DFT results

| Formula | Space group | System | Theory | Remark | Result | experiment |
|---|---|---|---|---|---|---|
| AlInSc4N6 | P3m1 | C at the N position (CN) (site 1 of 6), 1 in 24 | DFT-r2SCAN | - | lattice constant a 3.164 angstrom; unit-cell parameter c 15.40 angstrom; mean distance between the dopant and its 6 nearest neighbours 2.264 angstrom; relative change in volume per atom 0.515 % | - |
| Hg3Cd3S4Se2 | P3m1 | neutral Cd vacancy defect (VCd) (next to 3 S and 1 Se), 36-atom cell, from the pure elements | DFT-PBEsol | - | formation enthalpy 3.6 eV | - |
| AlGaMg3N4 | Cc | neutral Mg vacancy defect (VMg) (site 1 of 3), 36-atom cell, from the pure elements | BEEF-vdW | doubtful: it includes the strain energy of another functional's geometry | formation enthalpy 3.3 eV | - |
| WV2B6 | P6/mmm | neutral antisite W on the vanadium sublattice (W_V), 27-atom cell, from the pure elements | SevenNet-0 (machine-learned potential) | - | formation enthalpy 1.5 eV | - |
| TiSi6C7 | Imm2 | - | GFN1-xTB (tight binding) | - | compression modulus 191 GPa | - |
| zinc-blende cadmium(II) sulfide | F-43m | Pt at the Cd position (PtCd), 1 in 16 | DFT (LDA) | - | calculated HOMO-LUMO energy gap ΔEHL 0.000 eV | - |
| Ga2Zn3Si3N8 | Cmm2 | neutral antisite Zn on the Ga sublattice (ZnGa) (next to 2 N), 32-atom cell | PBEsol+U | doubtful | total spin magnetic moment of the cell 0.333 Bohr magnetons; maximum spin magnetic moment on a single atom 0.113 Bohr magnetons | - |
| MgNd2TiO6 | P21/c | - | DFT-r2SCAN | - | maximum spin magnetic moment on a single atom 2.668 Bohr magnetons | - |
| Al6Ga9P3As10Te2 | P1 | far pair | DFT-PBEsol | doubtful: the reference from which the result counts may be unsound | pair binding energy (negative = bound) 0.020 eV | - |
| CoSn2 (cobalt distannide) | I4/mcm | Ni at the Sn position (NiSn), 6.25% Ni | HSE03 | - | mean density of states in a window of roughly ±0.4 eV centred on EF 0.427 states/eV per atom | - |
| CaNi2SiAs | I4mm | - | DFT-HSE06 | - | calculated band gap Eg 0.0 eV | - |
| Ag2Cu7 | C2/m | (100) surface, 20.8 Å film | DFT-r2SCAN | - | specific surface energy 1.4 J m-2 | - |
| AuSc | Pm-3m | (110) facet, 14.2 Å film | DFT-HSE06 | - | mean density of states in a window of roughly ±0.2 eV centred on EF 0.636 states/eV per atom | - |
| AgNa4Cl5 | R-3m | (11-20) facet, 4.0 Å film | DFT-r2SCAN | - | E_vac − E_VBM 5.8 eV | - |
| SnCuNiSc | F-43m | - | mBEEF | - | volume per atom 16 A^3/atom | - |
| Sc5Sn3 | P63/mcm | Ge substituting for Sn, 1 in 12 | PET-MAD-S 1.6 (machine-learned potential) | - | substitutional energy -0.2 eV | - |
| Sc3SeS2 | Immm | (001) facet, 16.7 Å film | DFT-r2SCAN | - | mean density of states in a window of roughly ±0.2 eV centred on EF 0.643 states/eV per atom | - |
| Cs4TlCl5 | I4 | (110) surface, 22.7 Å film | DFT-HSE06 | - | calculated Eg (direct) 5.149 eV | - |
| SnRu2Mg2 | P4/mbm | (100) facet, 6.6 Å film | r2SCAN+SOC | - | mean density of states in a window of roughly ±0.2 eV centred on EF 0.828 states/eV per atom | - |
| W4MoS10 | R3m | neutral S vacancy (site 6 of 10), 45-atom cell, from the pure elements | PET-OMAD-S+D3(BJ) (machine-learned potential) | - | formation enthalpy 3.4 eV | - |
| Ti2Hf3C2N3 | Imm2 | - | PET-OMat-S (machine-learned potential) | without LO-TO splitting | ω_max(Γ) 635 cm^-1 | - |
| NiPt5 | P-62m | - | DFT-PBEsol | - | volume per atom 14 A^3/atom | - |
| BiBa2 | I4/mmm | Sn at the Bi position (SnBi), 1 in 10 | DFT-HSE06 | - | substitutional energy 0.8 eV | - |
| AgPtO2 | C2/m | - | DFT-PBEsol | doubtful: the gap is so narrow that the bands may be crossed or inverted | calculated Eg (direct) 0.716 eV | - |
| InNbO4 | P2/c | - | MACE-MPA-0 (machine-learned potential) | - | volume per atom 13 A^3/atom | volume 11.96 Å³/atom (diffraction) |
| TaP | I41md | Mo substituting for Ta, 1 in 18 | DFT-HSE06 | - | calculated HOMO-LUMO energy gap ΔEHL 0.000 eV | - |
| Zn2HgMg2Te5 | Imm2 | - | DFT-HSE06 | - | enthalpy of formation -0.7 eV/atom | - |
| ZrRu6P4 | P-6m2 | neutral Ru vacancy (11-fold site), 33-atom cell | rev-vdW-DF2 | - | mean density of states in a window of roughly ±0.4 eV centred on EF 0.437 states/eV per atom | - |
| InCsBr3 | R-3 | Cd at the In position (CdIn) (site 1 of 2), 1 in 6 | DFT-PBEsol | - | substitutional energy 0.1 eV | - |
| double perovskite CdBa2TeO6 | - | (110) facet, 11.8 Å film | DFT-HSE06 | - | E_vac − E_CBM 4.2 eV | - |
| Hf2GaAl3 | R-3m | neutral Al-on-Ga antisite, 24-atom cell, from the pure elements | rev-vdW-DF2 | doubtful: it includes the strain energy of another functional's geometry | formation enthalpy 0.0 eV | - |
| FeMoO4Cl | P4/nmm | sheet, 1 layer | r2SCAN+rVV10 | not the ground state | E_vac − E_CBM 6.6 eV | - |